AgCuHgGeS4 in I-4 / r²SCAN (remark: doubtful: the gap is so narrow that the bands may be inverted) / hole mass (harmonic mean over directions): 0.202 m_e
monoclinic Al3Ga3S6TeSe2 in Cm, #8, biaxially strained by +3% in the (001) plane / TASK / hole mass (harmonic mean over directions): 0.938 m_e
rhombohedral Sn2Pb3S2Se3 in R3m, #160 / r²SCAN (remark: doubtful: the gap is so narrow that the bands may be inverted) / hole mass (harmonic mean over directions): 0.093 m_e
orthorhombic ZnGaF5 in Immm, #71 / r²SCAN / hole mass (harmonic mean over directions): 1.801 m_e
C20H8S2 in P21/c / rVV10 (remark: doubtful) / hole mass (harmonic mean over directions): 2.903 m_e
tetragonal Pb2LiCuS2F2 in P-4m2, #115, biaxially strained by -3.6% in the (001) plane / rSCAN / hole mass (harmonic mean over directions): 0.971 m_e / energy relative to the unstrained cell: 15.89 meV/atom / mean in-plane stress, positive in tension: -4.207 GPa
monoclinic Al2IBr in C2/m, #12 / r2SCAN+D3(BJ) / hole mass (harmonic mean over directions): 0.297 m_e
tetragonal K2NaGeOF5 in I4mm, #107 / GGA-PBEsol / hole mass (harmonic mean over directions): 2.474 m_e
orthorhombic ZrS3 in Cmcm, #63, under 1.5 GPa pressure / GFN1-xTB (tight binding) (remark: doubtful: it relaxed to a cell whose proportions differ from the given one's by over 8%) / hole mass (harmonic mean over directions): 1.940 m_e; vs experiment: ZrS3 (P21/m) at ambient pressure: hole mass = 0.87 m_e (along b, nano-ARPES)
rhombohedral LiVSe2 in R3m, #160 / LDA / hole mass (harmonic mean over directions): 1.245 m_e
orthorhombic CuC2N3 in Cmcm, #63, +3.6% shear, axes [001] and [100] / r²SCAN (remark: doubtful) / hole mass (harmonic mean over directions): 1.012 m_e
wurtzite ZnTe / LDA / hole mass (harmonic mean over directions): 0.192 m_e; vs experiment: ZnTe (zincblende, F-43m): hole mass = 0.6 m_e
alpha-WCl6, under 4.5 GPa pressure / r2SCAN+rVV10 / hole mass (harmonic mean over directions): 0.655 m_e
monoclinic C6H3Cl2NO2 in P21/m, #11, under 2 GPa pressure / SOGGA / hole mass (harmonic mean over directions): 3.581 m_e
triclinic CaMgMo2N6 in P1, #1 / vdW-DF / hole mass (harmonic mean over directions): 1.028 m_e
rhombohedral MgLa2SiSe6 in R-3, #148 / GGA-PBEsol / hole mass (harmonic mean over directions): 0.445 m_e
Mg2Y2MnS6 in C2/m / r²SCAN (remark: doubtful) / hole mass (harmonic mean over directions): 2.608 m_e
Ge4SSeTe2 in R3m, R3m order with 30% unlike pairs / SCAN / hole mass (harmonic mean over directions): 0.311 m_e
rhombohedral SrCdS2O8 in R-3, #148, cell parameters taken from SrMgS2O8 / PBEsol+D3(BJ) (remark: doubtful) / hole mass (harmonic mean over directions): 2.761 m_e
cubic Ag3SO4F in P-43m, #215, biaxially strained by -3.6% in the (001) plane / GGA-PBEsol / hole mass (harmonic mean over directions): 1.388 m_e / energy relative to the unstrained cell: 4.409 meV/atom / mean in-plane stress, positive in tension: -1.643 GPa
tetragonal Pb2Lu2O5 in P4/mmm, #123 / LDA / hole mass (harmonic mean over directions): 0.524 m_e
triclinic C20H10N2 in P-1, #2, under 4.5 GPa pressure / TASK / hole mass (harmonic mean over directions): 1.990 m_e
tetragonal Ca3AsBrCl2 in P4/mmm, #123 / revTPSS / hole mass (harmonic mean over directions): 0.414 m_e
orthorhombic AgH2OCl in Pmma, #51, biaxially strained by +2% in the (001) plane / r²SCAN (remark: doubtful) / hole mass (harmonic mean over directions): 1.053 m_e